Calculated properties

Calculations on the La-Ni-Al compound LaNiAl₃ (space group I4mm) with SOGGA yield a resistivity–mean free path product in the basal plane of 13.21 10⁻¹⁶ Ω m², a c-axis resistivity–mean free path product of 14.47 10⁻¹⁶ Ω m², a VRH Poisson's ratio of 0.268, a polycrystalline P-wave velocity of 5.733 km/s, a vt (polycrystal) of 3.226 km/s and a Debye temperature from elastic constants of 402.3 K.

Calculations on WCs₃O₃F₃ (space group R3) with r2SCAN yield a lowest zone-center optical phonon frequency (negative if imaginary) of 40.04 cm-1, an average high-frequency dielectric constant of 2.595, an orientationally averaged refractive index in the long-wavelength limit of 1.611 and a ne − no of -0.056.

With PBEsol, we obtain for the magnesium indium aluminum oxide Mg₂In₃AlO₈ (space group R3̄m) a static dielectric constant ε0 of 10.

With PBE0-1/3, we obtain for BeCN₂ (space group I4̄m2) (external pressure of 5 GPa) a calculated VBM–CBM gap of 6.4 eV.

Calculations on the Nb-Ag-Co-Ni compound NbAgCo₃Ni (space group R3m) with PBEsol yield a mass density of 9.885 g cm⁻³, a mean nearest-neighbour distance of 2.473 angstrom, a unit cell dimension a of 4.672 angstrom, a c of 11.63 angstrom, an average distance between Co and its 6 nearest neighbours of 2.345 angstrom and an average distance between Ni and its 6 nearest neighbours of 2.361 angstrom.

With HSE06, we obtain for the indium aluminum nitride InAl₂N₃ (space group Cmc2₁) a calculated min. direct gap of 3.509 eV.

With HISS, we obtain for the tantalum tin selenide TaSnSe₂ (space group P6̄m2) a lowest zone-center optical phonon frequency (negative if imaginary) of 34.51 cm-1.

With r²SCAN+SOC, we obtain for CrB-type zirconium monosilicide (uniaxially strained by +2.4% along [010]) a volume per atom of 18 Å³ per atom. In experiments on unstrained ZrSi (Cmcm), the volume is 17.49 Å³/atom (diffraction).

Calculations on Zr₃SSeTe₄ (space group P3m1) with HISS yield a density of states N(E) averaged over approximately EF ± 0.2 eV of 0.090 states/eV per atom.

With HISS, we obtain for FePtNi10 (space group C2/m) (-1.6% uniaxial strain along [010]) a calculated VBM–CBM gap of 0.0 eV.

Calculations on CoSrO₆Br (space group P312) (uniaxially strained by +0.5% along [0001]) with r2SCAN yield a lowest zone-center optical phonon frequency (negative if imaginary) of 124.5 cm-1, an average high-frequency dielectric constant of 5.090 and an orientationally averaged refractive index in the long-wavelength limit of 2.256.

With r2SCAN, we obtain for MgHgGe2As3P (space group P1) a volume per atom of 24 Å³ per atom.